DFT results

antifluorite magnesium stannide; DFT (LDA); volume per atom 25.1 Å³ per atom; vs experiment: volume 25.73 Å³/atom (diffraction)
ZnWO4 [I41/a]; rVV10; volume per atom 11.7 Å³ per atom; vs experiment: ZnWO4 (P2/c): volume 11.03 Å³/atom (diffraction)
ZrSSe [P3m1]; optB88-vdW; bulk modulus K 38 GPa
Tl₂Ga₂SeTe₃ [Fmm2, No. 42], under biaxial strain of -1% in the (100) plane; DFT (LDA); energy relative to the unstrained structure 1.093 meV per atom; direction-averaged in-plane stress σip (positive for tension) -0.641 GPa
PbSnI₆ [R3, No. 146]; PBEsol+D3; hole effective mass (harmonic mean over directions) 1.083 m_e
GePbCSn [Pmm2, No. 25]; PET-OMat-S (machine-learned potential); shear modulus (VRH average) 18.54 GPa; VRH-averaged elastic modulus E 49.60 GPa
CaMg₂Sb₂ [P-3m1, No. 164], with the lattice vectors of CaMg₂Bi₂; SevenNet-l3i5+D3(BJ) (machine-learned potential); bulk modulus K 34 GPa
ordered Sn₀.₂₅Si₀.₇₅O₂ [Immm, No. 71]; DFT-PBE; longest O bond length in the first coordination shell 2.008 angstrom